When LaAgOS (P4/nmm) is measured, the volume is 18.74 Å³/atom (diffraction).
Q: What does DFT-PBE give for LaAgOS (P4/nmm)?
A: The atomic volume is 19 Å^3/atom.

Task: estimate the DFT-PBEsol result for GaAl4P5 (Cm).
Answer: atomic volume 20 Å^3/atom

Q: What does DFT-PBE give for rhombohedral zinc bismuth fluoride ZnBiF6 (R-3, rhombohedral) (ε_[0001] = -1.2%, uniaxial)?
A: The atomic volume is 17 Å^3/atom.

Q: What does EAM (force field) give for monoclinic intermetallic TaW3Mo2 (Cm, monoclinic)?
A: The atomic volume is 16 Å^3/atom.

Q: What does DFT-PBE give for tetragonal ordered Hf0.75Zr0.25S2 (P-4m2, tetragonal) (12 GPa)?
A: The atomic volume is 19 Å^3/atom.

As measured, Na3Sb (P63/mmc) at ambient pressure has a volume of 29.48 Å³/atom (diffraction).
Task: estimate the DFT (r2SCAN) result for hexagonal trisodium antimonide (2 GPa).
Answer: atomic volume 27 Å^3/atom

Task: estimate the DFT (LDA) result for cubic intermetallic Li2InPb (Fm-3m, cubic).
Answer: atomic volume 19 Å^3/atom

Task: estimate the EAM (force field) result for orthorhombic intermetallic TaWMo (Fmm2, orthorhombic) (biaxially strained by +1.5% in the (001) plane).
Answer: atomic volume 17 Å^3/atom

Task: estimate the PET-OMAD-S (machine-learned potential) result for monoclinic HfSi2O6 (C2, monoclinic) (biaxially strained by +0.8% in the (001) plane).
Answer: atomic volume 16 Å^3/atom

In experiments on BaPbO3 (C2/m), the volume is 15.47 Å³/atom (diffraction).
Task: estimate the AM05 result for cubic barium lead oxide (Pm-3m, cubic).
Answer: atomic volume 16 Å^3/atom

Task: estimate the DFT-PBE result for tetragonal ordered Si0.5Ge0.5 (I-4m2, tetragonal).
Answer: atomic volume 17 Å^3/atom

Q: What does r²SCAN+rVV10 give for hexagonal InBN2 (P-6m2, hexagonal)?
A: The atomic volume is 15 Å^3/atom.

Task: estimate the DFT (LDA) result for tetragonal indium lithium oxide InLiO (P4/mmm, tetragonal) (biaxially strained by +1.6% in the (110) plane).
Answer: atomic volume 13 Å^3/atom

Task: estimate the DFT-PBEsol result for hexagonal ordered Sn1.5Ge1.5N4 (P-6, hexagonal) (biaxially strained by -1% in the (0001) plane).
Answer: atomic volume 14 Å^3/atom

Task: estimate the optB88-vdW result for hexagonal TaWSe2Te2 (P-6m2, hexagonal) (ε_[1-100] = -1%, uniaxial).
Answer: atomic volume 25 Å^3/atom

When PbTiO3 (P4mm) is measured, the volume is 12.63 Å³/atom (diffraction).
Task: estimate the DFT-PBE result for orthorhombic lead titanium oxide (Amm2, orthorhombic).
Answer: atomic volume 13 Å^3/atom

Q: What does DFT-PBE give for Ir2Ni2SiGe3 (Pm) (at 12 GPa)?
A: The atomic volume is 14 Å^3/atom.

Task: estimate the DFT-PBEsol result for trigonal Ag2PbAsI (P3m1, trigonal) (biaxially strained by -1.5% in the (0001) plane).
Answer: atomic volume 26 Å^3/atom

Q: What does DFT-PBEsol give for trigonal ordered HgS0.5Se0.5 (P3m1, trigonal) (ε_[0001] = -1%, uniaxial)?
A: The atomic volume is 27 Å^3/atom.

Task: estimate the SevenNet-0 (machine-learned potential) result for Ca6HfO8 (Fm-3m).
Answer: atomic volume 15 Å^3/atom

Q: What does optB88-vdW give for tetragonal tantalum tungsten nitride Ta3W3N4 (P4mm, tetragonal)?
A: The atomic volume is 12 Å^3/atom.

Task: estimate the PET-MAD-S 1.6 (machine-learned potential) result for tetragonal ordered In0.125Al0.875N (P4/mmm, tetragonal) (biaxially strained by +3% in the (001) plane).
Answer: atomic volume 9 Å^3/atom

Q: What does DFT-PBEsol give for orthorhombic Sn2Pb3CGe4 (Imm2, orthorhombic)?
A: The atomic volume is 27 Å^3/atom.

Experimentally, unstrained TiO2 (P42/mnm) has a volume of 10.39 Å³/atom (300 K, diffraction).
Q: What does DFT-PBE give for titanium(IV) oxide-II (Pbcn, orthorhombic) (biaxially strained by -3% in the (010) plane)?
A: The atomic volume is 10 Å^3/atom.

Experimentally, CaSO4 (Cmcm) has a volume of 12.72 Å³/atom (diffraction).
Q: What does DFT-PBE give for cubic anhydrous calcium sulfate (F-43m, cubic)?
A: The atomic volume is 26 Å^3/atom.

Q: What does DFT (r2SCAN) give for orthorhombic zirconium titanium niobium silicide ZrTi2NbSi8 (Pmm2, orthorhombic)?
A: The atomic volume is 15 Å^3/atom.

Q: What does DFT-PBEsol give for orthorhombic ordered SnS0.75Se0.25 (Cmmm, orthorhombic) (biaxially strained by +2.25% in the (001) plane)?
A: The atomic volume is 25 Å^3/atom.

When unstrained ZnO (P63mc) is measured, the volume is 11.90 Å³/atom (298 K, diffraction).
Q: What does WC give for wurtzite ZnO (P63mc) (-1.5% biaxial strain in the (0001) plane)?
A: The atomic volume is 12 Å^3/atom.

Q: What does PW91 give for LaZnPO (P4/nmm) (+1% biaxial strain in the (100) plane)?
A: The atomic volume is 19 Å^3/atom.

Q: What does DFT-PBEsol give for rhombohedral HfWCSi (R3m, rhombohedral) (biaxially strained by +0.8% in the (0001) plane)?
A: The atomic volume is 14 Å^3/atom.

Task: estimate the PBE+U result for monoclinic potassium lithium iron fluoride K2LiFe3F12 (C2/m, monoclinic).
Answer: atomic volume 16 Å^3/atom

Task: estimate the MACE-MPA-0 (machine-learned potential) result for Al2PAs (Cm) (at 6 GPa).
Answer: atomic volume 21 Å^3/atom